Task: estimate the r2SCAN+D4 result for Nd2HPO2 [Cmcm] (remark: 4f moments left out).
Answer: magnetic moment per atom 0.00 μB per atom

Task: estimate the DFT-r2SCAN result for the (2-1-13) surface plane of B6TeO12 [R-3].
Answer: surface energy 0.77 J/m^2

Task: estimate the DFT-r2SCAN result for rocksalt yttrium mononitride [Fm-3m].
Answer: atomic volume 14.7 Å³ per atom
When it is measured, the volume is 14.50 Å³/atom (diffraction).

Task: estimate the DFT-r2SCAN result for NiB [Cmcm].
Answer: E_f -0.24 eV per atom
As measured, it has a formation enthalpy of -46.4 kJ/mol (orthorhombic, 298 K).

Q: What does DFT-r2SCAN give for intermetallic YCu2Zn [P63/mmc]?
A: The atomic volume is 17.0 Å³ per atom.

Q: What does B3LYP give for Ti2SnO6 [C2/m]?
A: The electronic part of the relative permittivity (εel) is 4.68, the frequency of the lowest-lying optic mode at the zone centre is -38 1/cm and the highest Γ-point phonon frequency including LO–TO splitting is 787 1/cm.

Q: What does DFT-r2SCAN give for the (010) surface plane of intermetallic Ni2RhIr2 [Cmcm]?
A: The surface energy is 2.32 J/m^2.

Task: estimate the DFT-PBEsol result for DyCuZnGa2 [I4mm].
Answer: G-modulus 43 GPa and Young's modulus (Y) 112 GPa

Q: What does DFT-r2SCAN give for Ga3AsP2 [P63mc]?
A: The crystallographic density Dx is 4.55 g/cm³, the ΔE vs. competing phases is 12 meV/atom and the cohesive energy per atom is 3.52 eV per atom.

Task: estimate the DFT-r2SCAN result for Ge4Si5O18 [C2].
Answer: atomic volume 13.0 Å³ per atom

Q: What does revTPSS give for PbBrF [Pnma]?
A: The E_f is -1.64 eV per atom.

Q: What does DFT-r2SCAN give for the lutetium beryllium chromium oxide LuBeCrO4 [Pnma]?
A: The Λ50 at 300 K (phonon BTE, r2SCAN) is 43.0 nm and the four-phonon contribution to the total scattering rate of heat-carrying phonons at 300 K (BTE, r2SCAN) is 9.8 %.

Q: What does DFT-r2SCAN give for the (211) surface plane of iron nickel silicide Fe2NiSi [Fm-3m]?
A: The surface energy is 1.23 J/m^2.

Task: estimate the Boltzmann equation in r2SCAN result for KNaCaSiS4 [I212121].
Answer: ratio of coherence conductivity κc to total lattice thermal conductivity κL at 300 K (BTE with the r2SCAN functional) 15.94 %, lattice thermal conductivity anisotropy ratio κ_max/κ_min at 300 K (BTE, r2SCAN) 1.19, smallest principal value of the lattice thermal conductivity tensor at 300 K from the Boltzmann transport equation with r²SCAN 1.35 W/(m K), average relative linewidth ⟨Γ/ω⟩ at 300 K from the r2SCAN phonon Boltzmann equation 2.23 % and Tr(κL)/3 (r2SCAN, T = 300 K) 1.48 W/(m K)

Q: What does TASK give for Lu2BeO4 [Pnma]?
A: The calculated Eg^dir − Eg (TASK) is 0.00 eV.

Task: estimate the DFT-r2SCAN result for the lithium calcium nickel hydride LiCa4Ni3H12 [Im-3m].
Answer: atomic volume 8.8 Å³ per atom

Q: What does DFT-HSE06 give for dolomite-type MgSn(BO3)2?
A: The calculated min. direct gap is 6.00 eV, the crystallographic density Dx is 4.51 g/cm³ and the ΔE vs. competing phases is -6 meV/atom.

Q: What does rev-vdW-DF2 give for tin monoselenide [R-3m]?
A: The atomic volume is 29.0 Å³ per atom.
As measured, SnSe (Fm-3m) has a volume of 27.27 Å³/atom (diffraction).

Task: estimate the DFT-r2SCAN result for CaMgZn4Al4Ge4 [P-3m1].
Answer: E_f -0.20 eV per atom

Task: estimate the DFT-r2SCAN result for the iridium vanadium oxide IrV3O8 [Imm2].
Answer: atomic volume 10.1 Å³ per atom

Task: estimate the DFT-r2SCAN result for the (0001) surface plane of Ca2BeSiF2 [P63/mmc].
Answer: VBM depth below vacuum 2.28 eV

Task: estimate the DFT-r2SCAN result for KTaSb2O6 [Pa-3].
Answer: E_f -2.12 eV per atom

Task: estimate the DFT-r2SCAN result for the scandium indium oxide Sc3InO2 [Pmmn].
Answer: spectral width of the hyperbolic region 0.00 eV, CIE 1976 a,b chroma 3, L* 76, colour coordinate a* -3, b* -1 and smallest eigenvalue of the plasma frequency tensor 1.05 eV

Q: What does DFT (LDA) give for hafnium monoxide [P-62m] (compare: mixture)?
A: The band gap calculated within the local density approximation is 0.00 eV.

Q: What does DFT-r2SCAN give for silicon carbide [R-3m] (temperature: 300, grain: 20)?
A: The largest eigenvalue of κ_lat (r2SCAN, phonon BTE, T = 300 K) is 365.82 W/(m K), the lattice contribution to the thermal conductivity at 300 K (directional average, single isotope per element, r2SCAN + BTE) is 365.65 W/(m K), the four-phonon contribution to the total scattering rate of heat-carrying phonons at 300 K (BTE, r2SCAN) is 1.4 %, the Λ50 at 300 K (phonon BTE, r2SCAN) is 423.0 nm, the r2SCAN-BTE κl ∥ a at 300 K is 365.82 W/(m K) and the lattice thermal conductivity along the b axis at 300 K (BTE, r2SCAN) is 365.82 W/(m K).
Experimentally, SiC (hexagonal α, P63mc) has a thermal conductivity of 490 W/(m K) (single crystal, in the basal plane, 298 K).

Q: What does DFT-r2SCAN give for BaBi2Si3O9(TeO3) [P213]?
A: The crystallographic density Dx is 5.79 g/cm³, the ΔE vs. competing phases is 37 meV/atom and the cohesive energy per atom is 5.32 eV per atom.

Task: estimate the DFT-r2SCAN result for lanthanum nitride [I4mm].
Answer: bulk modulus 119 GPa
As measured, LaN (Fm-3m) has a bulk modulus of 135.5 GPa (powder, high-pressure XRD).

Task: estimate the DFT-r2SCAN result for AlSi31C28N4 [P-43m].
Answer: crystallographic density Dx 3.28 g/cm³, cohesive energy per atom 6.31 eV per atom and DOS(EF) 0.076 per eV per atom

Q: What does DFT-r2SCAN give for the strontium niobium oxide SrNb3O8 [Amm2]?
A: The crystallographic density Dx is 5.04 g/cm³, the ΔE vs. competing phases is 66 meV/atom, the cohesive energy per atom is 6.63 eV per atom and the DOS(EF) is 0.20 per eV per atom.

Task: estimate the DFT-r2SCAN result for WAlC2 [P63/mmc].
Answer: magnetic moment per atom 0.00 μB per atom

Task: estimate the phonons alone in r2SCAN, at 300 K result for Sc3As2S [Immm].
Answer: electron MFP at 300 K from r²SCAN 11.6 nm

Task: estimate the HSE06+D3 result for the potassium lithium tantalum telluride KLi2TaTe4 [I-42m].
Answer: atomic volume 30.9 Å³ per atom